AsBr₂ClCs₆ [P2₁/c] by DFT-HSE06 -> theoretical energy gap 0.75 eV
CNTi₃ [C2/m] by DFT-r2SCAN -> bulk modulus K 197 GPa
Ra2AcTaO6 [I4/m] by r2SCANh -> heat of formation -3.28 eV atom⁻¹
AgO₃Os [R3̄c] by DFT-r2SCAN -> heat of formation -0.75 eV atom⁻¹
Be₆H₁₃Li [P2₁/c] by DFT-r2SCAN -> energy relative to the most stable decomposition products 8 meV per atom
AsNb₂Rb₃Se₁₁ [Cc] by r2SCAN+rVV10 -> heat of formation -0.87 eV atom⁻¹
Zr3TaOs3Si2 [P-62m] by DFT-r2SCAN -> ρ 11.75 g/cc, energy relative to the most stable decomposition products 65 meV per atom, E_coh per atom 7.24 eV atom⁻¹, Fermi-level density of states 0.62 per eV per atom
CoCs₂O₄Zn [Cmc2₁] by DFT-r2SCAN -> maximum magnetic moment on an individual atom 2.93 μ_B, magnetisation μ0M 0.00 T, energy of the lowest non-ferromagnetic order relative to the ferromagnetic state -20 meV per magnetic atom
HfNa₂S₃ [C2/m] by r2SCAN+rVV10 -> energy change ΔE on giving off solid S 3.06 eV atom⁻¹, relative mass loss Δm/m0 for the first S removal step 10.0 %
InNaSe₂ [R3̄m] by HSEsol -> atomic volume 23.4 Å3/atom; vs expt.: volume = 23.79 Å³/atom (diffraction)
tantalum(IV) chloride [C2/m] by DFT-r2SCAN -> heat of formation -1.57 eV atom⁻¹; vs expt.: formation enthalpy = -705 kJ/mol (monoclinic, 298 K)
orthorhombic sodium manganese(III) oxide by DFT-HSE06 -> theoretical smallest direct band-gap energy Eg,dir 3.65 eV, ρ 4.23 g/cc; vs expt.: density = 4.2 g/cm³ (β)
tetragonal AuBr₃Cs perovskite by DFT-r2SCAN -> atomic volume 34.9 Å3/atom
Br₂H₂Si [Cmc2₁] by r2SCAN+D4 -> heat of formation -0.45 eV atom⁻¹
BiI₂Sb₂ [C2/m] by r2SCAN+rVV10 -> magnetic moment 0.00 μ_B/atom
P₄Y₅ [R3̄m], no spin by DFT-r2SCAN -> ρ 4.24 g/cc, E_coh per atom 5.44 eV atom⁻¹, Fermi-level density of states 0.366 per eV per atom